tetragonal SnGa₄Ba₄Se₁₂ (P4̄2₁c, tetragonal) by SCAN -> ΔH_f -1.33 eV/atom
monoclinic GaCl₃ (C2/m, monoclinic) by GGA-PBE -> ΔH_f -1.16 eV/atom; vs experimental value: formation enthalpy -1.36 eV/atom (298 K, thermochemical tables)
tetragonal U₃Si by GGA-PBE -> ΔH_f -0.26 eV/atom; vs experimental value: formation enthalpy -22 kcal/mol (298 K)
filled skutterudite Ru₄PrP₁₂ by r²SCAN -> ΔH_f -0.74 eV/atom